Computed values

At the HSE06@PBE level, a 2D sheet of ordered W0.5Mo0.5Se2 [Cc, monoclinic] (number of layers: 1) shows a calculated direct gap E_g,dir of 2.169 eV. Experimentally, bulk W0.5Mo0.5Se2 (alloy, P63/mmc) has a smallest direct gap of 1.56 eV (optical absorption at room temperature). At the DFT-PBEsol level, CaLa2S4 [I-42d] shows a calculated maximum gap around the Fermi energy of 1.933 eV and a calculated energy separation between the highest filled and lowest empty states of 1.933 eV. When CaLa2S4 (Th3P4 type, I-43d) is measured, the band gap is 2.7 eV (powder). At the DFT-r2SCAN level, ReO3-type AlF3 shows a unit-cell edge length a of 3.592 Å. At the vdW-DF-cx level, the ordered Mg0.25Cd0.25Zn0.5S(11-20) surface [R3m, rhombohedral] (5.9 Å thick layer) shows an electron affinity (EA) of 3.21 eV. According to DFT-PBE, the t-Te(0001) surface (11.9 Å thick layer) has a surface energy γ of 0.31 J m⁻². At the HSE06@PBE level, the (11-20) surface of Zn2STe [R3m] (6.1 Å film) shows a VBM depth below vacuum of 6.06 eV. At the PBE+D3(BJ) level, ordered InSe0.5S0.5 [P-3m1, trigonal] shows a compression modulus of 28 GPa. According to PBE+D3(BJ), InAlO3 [C2/m] has an atomic volume of 12.1 Å^3/atom. At the r2SCAN+D3(BJ) level, a Si-for-P substitution (SiP) (8-fold site) in Sr3P4 [Cc, monoclinic] (site fraction 1/16) (remark: doubtful: it includes the strain energy of another functional's geometry) shows a ΔE_sub of 1.29 eV. According to DFT-PBEsol, the 2H-ZnSe(11-20) surface (6.0 Å thick layer) has a surface energy γ of 0.40 J m⁻². As measured, ZnSe (F-43m) has a surface energy of 0.6 J/m² ((110) face, fracture energy, fracture experiments). According to DFT-PBEsol, the Y2HfO5(001) surface [Cmcm, orthorhombic] (5.4 Å thick layer) has a VBM depth below vacuum of 4.08 eV. At the DFT-PBEsol level, a film, in (110) orientation, of CoFe (approximately 10 Å thick, with Pt on the outermost Fe sites) shows a net magnetic moment μ of 1.74 μB per atom. According to DFT-PBEsol, ordered Zr0.5Hf0.5O2 [I41/a, tetragonal] has a max. Γ phonon freq. (computed cell) of 699.5 cm-1. According to DFT-PBEsol, the V2MnCo(110) surface [P4/mmm, tetragonal] (8.1 Å thick layer) has a net magnetic moment μ of 0.11 μB per atom. According to DFT-PBE, the ordered GeS0.75Se1.25(100) surface [C2, monoclinic] (5.1 Å thick layer) has a surface energy γ of 0.31 J m⁻². According to DFT-PBEsol, a neutral Cu vacancy in Ba2LaCu2TaO8 [P4/mmm] (28-atom cell, from the pure elements) has a formation energy of 1.58 eV.